DFT results

[DFT (r2SCAN)] K2TiF6 in P-3m1, (10-10) surface, 19.8 Å film: CBM depth below vacuum = 2.41 eV
[DFT (PBEsol)] InBP₂ (11-20) in #160, 3.6 Å thin film: CBM depth below vacuum = 4.23 eV
[MACE-MPA-0 (machine-learned potential)] FeHf₃Sc₃Te₂ in #38: Debye temperature derived from elastic moduli = 248.9 K
[DFT (PBE)] Ta₂ZrC₃ in #164: unit-cell parameter a = 3.213 Å, cell length c = 7.881 Å
[rev-vdW-DF2] hexagonal GaS, Hg-on-Ga substitution (HgGa), x_Hg = 25% (remark: doubtful): net spin magnetization integrated over the cell = 0.203 Bohr magnetons, maximum local spin moment = 0.096 Bohr magnetons
[DFT-LDA] ScGe₂NbO₈ in #82, Sb-on-Ge substitution (SbGe) (site 1 of 2), on 1 of 4 sublattice sites (remark: doubtful): net spin magnetization integrated over the cell = 0.002 Bohr magnetons, maximum local spin moment = 0.000 Bohr magnetons
[HSE06@PBE] Ca₂SbCl (11-20) in #156, 6.9 Å thin film: IP = 4.18 eV
[DFT (PBE)] Ag₂Sc (100) in #139, 5.4 Å thin film: surface energy = 1.37 J m⁻²
[SevenNet-0 (machine-learned potential)] In₆TeSe₃S₂, free-standing 2D crystal: mean 2D Young's modulus = 35.04 N/m
[PET-OMat-S (machine-learned potential)] Ni₄Pt₃Fe₃Mn₂ in #6: volume = 11.8 Å³/atom
[DFT (r2SCAN)] ZrSi2-type HfGe₂ (001), 9.3 Å thin film: D(E) averaged from about 0.2 eV below to about 0.2 eV above EF = 0.339 states/eV per atom
[MS2] TaHfSe₄, free-standing 2D crystal: work function = 4.97 eV
[hybrid DFT (HSE06)] AlInSb₂ in #8: calculated maximum gap around the Fermi energy = 1.289 eV, calculated ε(lowest unoccupied) − ε(highest occupied) = 1.289 eV
[SevenNet-l3i5 (machine-learned potential)] GaIn₃N₄ in #156, neutral vacant Ga site (VGa), relative to the pure elements, supercell of 32 atoms: defect formation energy = 6.67 eV
[DFT (PBEsol)] NbV3O8 in Cmmm, neutral V vacancy (site 1 of 2), 24-atom cell, from the pure elements: defect formation energy = 4.79 eV
[DFT (PBE)] Ag₃Mg in #65: D(E) averaged from about 0.4 eV below to about 0.4 eV above EF = 0.289 states/eV per atom
[PBE+D3(BJ)] Hf₂CuLiSe₅ in #63, free-standing 2D crystal, 1 monolayer: cleaving energy = 0.54 J m⁻²
[DFT (PBE)] La2Cu2Cd in Cmmm, (100) surface, 8.7 Å film: surface energy = 0.95 J m⁻²
[DFT-LDA] TiSi₄C₅ in #160, neutral vacant C site (VC) (site 5 of 5), relative to the pure elements, supercell of 40 atoms (remark: doubtful: it includes the strain energy of another functional's geometry): defect formation energy = 3.40 eV
[DFT-LDA] CoNiSi2 in Pmm2, neutral Ni vacancy, 32-atom cell: D(E) averaged from about 0.4 eV below to about 0.4 eV above EF = 0.435 states/eV per atom, net spin magnetization integrated over the cell = 0.000 Bohr magnetons, maximum local spin moment = 0.000 Bohr magnetons
[r2SCAN+rVV10] InLiSe₂ in #33: calculated lowest direct band-gap energy E_dir = 2.168 eV; vs experimental value: band gap = 2.83 eV (300 K, UV-vis-NIR transmission)
[SevenNet-0 (machine-learned potential)] ZnTlGaO4 in R3m, neutral O vacancy (next to 1 Zn), 28-atom cell, from the pure elements: defect formation energy = 2.42 eV
[DFT (PBEsol)] anatase (TiO₂), (110) surface, 9.3 Å thin film: average nearest-neighbour interatomic distance = 1.859 Å, vertical distance between the film's topmost and bottommost nuclei = 8.277 Å, shortest interatomic distance d_min = 1.781 Å
[rVV10] PbBr₂ in #186, free-standing 2D crystal, 2-layer stack: me* = 0.31 m_0
[DFT (PBEsol)] Mg2Sn3Ge3O8 in Pm: density ρ = 5.508 g cm⁻³, average nearest-neighbour interatomic distance = 2.014 Å, unit-cell parameter a = 4.333 Å, lattice parameter b = 3.953 Å, cell length c = 13.33 Å, interaxial angle β in the conventional cell = 97.76 °
[LAK] beta-Ge3N4 in P63/m, Bi substituting for Ge, 1 in 12 (remark: doubtful: the moment doesn't fit the electron count, so bands are partly filled on this k-mesh): net spin magnetization integrated over the cell = 0.500 Bohr magnetons, maximum local spin moment = 0.103 Bohr magnetons
[SCAN] Zn₂Cd₃S₃Se₂ (11-20) in #160, 8.1 Å thin film: CBM depth below vacuum = 4.00 eV
[DFT (PBE)] rock-salt TiN in Fm-3m, (001) surface, 10.6 Å film: surface energy = 1.27 J m⁻²
[DFT (PBEsol)] CuHfGe in #139: unit-cell parameter a = 3.741 Å, cell length c = 13.34 Å, density ρ = 11.19 g cm⁻³, average nearest-neighbour interatomic distance = 2.582 Å, shortest interatomic distance d_min = 2.520 Å; vs experimental value: a = 3.764 Å (single crystal, single-crystal X-ray diffraction)
[MACE-MPA-0 (machine-learned potential)] Cu2O in Pn-3m, neutral H interstitial, 24-atom cell, O-rich: defect formation energy = 0.80 eV
[HSE03] Te-I: calculated lowest direct band-gap energy E_dir = 0.512 eV; vs experimental value: band gap = 0.34 eV (hexagonal)
[DFT (PBE)] CuIn2 in C2/m: ΔHf = 0.10 eV per atom